DFT results

1. Co2ZrLaSi2 in P-3m1: DFT-PBEsol density of states within about 0.2 eV of the Fermi energy 0.795 states/eV per atom, shear modulus (VRH average) 61.51 GPa, Hill-averaged Young's modulus 158.0 GPa, single-crystal elastic constant C11 224.2 GPa, single-crystal elastic constant C12 78.72 GPa, single-crystal elastic constant C13 77.83 GPa
2. MgCdZn2Se4 in P-42m: DFT-PBEsol lowest Γ-point phonon frequency excluding acoustic modes (imaginary reported as negative) 51.68 cm⁻¹
3. Al2PtRh in Cmmm: DFT-PBEsol V/N 14 Å^3/atom
4. In3Cu2 in P-3m1, lattice parameters set to Ni2In3 values: DFT-r2SCAN lowest Γ-point phonon frequency excluding acoustic modes (imaginary reported as negative) 86.54 cm⁻¹
5. AlMgNS in P4/mmm: DFT-r2SCAN V/N 13 Å^3/atom
6. C49 hafnium digermanide, -1.5% (001) biaxial strain: DFT-PBEsol density of states within about 0.2 eV of the Fermi energy 0.261 states/eV per atom, strain energy Es 5.017 meV per atom, mean in-plane normal stress in the tension-positive convention -3.231 GPa
7. TiCoGe in P63/mmc: DFT-PBEsol ΔEf -0.6 eV atom⁻¹
8. Cd2Si2P3Sb in C2: DFT-HSE06 calculated smallest direct gap 1.492 eV
9. tungstic oxide (WO3) in P-421m: B3LYP V/N 14 Å^3/atom; vs measured: WO3 (P21/c): volume = 13.24 Å³/atom (diffraction)
10. MnZr3O in Pm-3m, under uniaxial strain of -3% in the [110] direction: DFT-HSE06 lowest Γ-point phonon frequency excluding acoustic modes (imaginary reported as negative) 151.4 cm⁻¹
11. CdSnSe2 in P63mc: sX-LDA calculated smallest direct gap 0.702 eV
12. Ti2SnPb3O9 in P4mm: mBEEF ΔEf -2.2 eV atom⁻¹
13. CaPdH2 in R-3m: M06-2X calculated band-gap energy 3.5 eV
14. Ti2Si2TeSe in P4mm: PET-MAD-S 1.6 (machine-learned potential) (remark: doubtful: it relaxed to a cell whose proportions differ from the given one's by over 8%) V/N 19 Å^3/atom
15. AlGa2Sc2N5 in R3m: DFT-r2SCAN calculated smallest direct gap 2.615 eV
16. Au2SiSb in R-3m: DFT-PBEsol density of states within about 0.2 eV of the Fermi energy 0.399 states/eV per atom, mean Fermi velocity ⟨vF⟩ 10.59 10⁵ m/s, direction-averaged Drude plasma frequency 8.415 eV, intraband plasma energy for polarisation parallel to the basal plane 8.734 eV, intraband plasma energy for polarisation parallel to the c axis 7.737 eV, orientationally averaged ρλ figure of merit 8.382 10⁻¹⁶ Ω m²
17. MoTa4 in R-3m: DFT-r2SCAN phonon resistivity ρph perpendicular to c at room temperature 19.09 uOhm cm, phonon-induced electrical resistivity in the c direction at room temperature 20.42 uOhm cm, electron-phonon interaction constant lambda 0.780, conduction-electron mean free path at room temperature 4.031 nm
18. In2SnSTe2 in P3m1: DFT-r2SCAN (remark: without LO-TO splitting) top zone-centre optical mode 172 cm⁻¹
19. B2 MgAu, +2.25% (001) biaxial strain: MACE-MPA-0 (machine-learned potential) V/N 18 Å^3/atom; vs measured: unstrained MgAu (Pm-3m): volume = 17.48 Å³/atom (diffraction)
20. Re3FeB4 in Pm: DFT-PBEsol density of states within about 0.4 eV of the Fermi energy 0.581 states/eV per atom, electron spin polarization in an energy window around EF -16.40 %, shear modulus (VRH average) 151.4 GPa, Hill-averaged Young's modulus 397.9 GPa, Γ-point frequency of the computational cell's topmost phonon branch 827.1 cm⁻¹, largest on-site spin moment 1.207 Bohr magnetons
21. PbSn4GeSi2 in Cm, -1.5% (001) biaxial strain: DFT-PBEsol calculated band-gap energy 0.0 eV
22. AlGa2BN4 in P-42m: DFT (LDA) (remark: without LO-TO splitting) top zone-centre optical mode 775 cm⁻¹
23. Ti2WTaS8 in P3m1: rVV10 (remark: without LO-TO splitting) top zone-centre optical mode 395 cm⁻¹
24. ZnZr2Sn in I4/mmm: MACE-MPA-0 (machine-learned potential) (remark: without LO-TO splitting) top zone-centre optical mode 197 cm⁻¹
25. SnGe in Pmna, under uniaxial strain of -1% in the [010] direction: DFT-r2SCAN V/N 29 Å^3/atom
26. BeZn5S6 in P3m1: DFT-HSE06 ΔEf -0.9 eV atom⁻¹
27. ZnMg4O5 in R-3m, biaxially strained by +1.6% in the (0001) plane, cell otherwise fixed: HSE06+BSE electron–hole binding energy of the lowest direct excitonic state 0.617 eV, RI at 589 nm (incl. excitons) 1.881
28. TiAs2S6 in R3, +0.75% (0001) biaxial strain: r2SCAN+D3(BJ) lowest Γ-point phonon frequency excluding acoustic modes (imaginary reported as negative) 100.2 cm⁻¹
29. SnTiZrS6 in P3m1, under uniaxial strain of -1% in the [11-20] direction: mTASK (remark: doubtful: the differences between the cells may be largely numerical noise or rounding) calculated smallest direct gap 1.220 eV
30. BiSr3Br3 in Pm-3m: DFT-PBEsol calculated smallest direct gap 1.364 eV
31. CuAu-type copper indium sulfide, +1.5% (110) biaxial strain: LC-ωPBE calculated band-gap energy 6.2 eV; vs measured: unstrained CuInS2 (chalcopyrite, I-42d): band gap = 1.5 eV
32. Pd3AuInSn in P3m1: r2SCAN+SOC (remark: doubtful: it includes the strain energy of another functional's geometry) ΔEf -0.4 eV atom⁻¹